NaCl-type neodymium(III) nitride
functional: r²SCAN
bulk modulus: 147 GPa
expt.: bulk modulus = 146 GPa (high-pressure powder X-ray diffraction)

Zn2BeO3 (Cmc21)
functional: r²SCAN
bulk modulus: 172 GPa

Ga4Ge3SiSe4 (P-3m1)
functional: r²SCAN+D4
bulk modulus: 37 GPa

ordered PtSe0.25S0.75 (P-42m)
functional: r²SCAN
bulk modulus: 136 GPa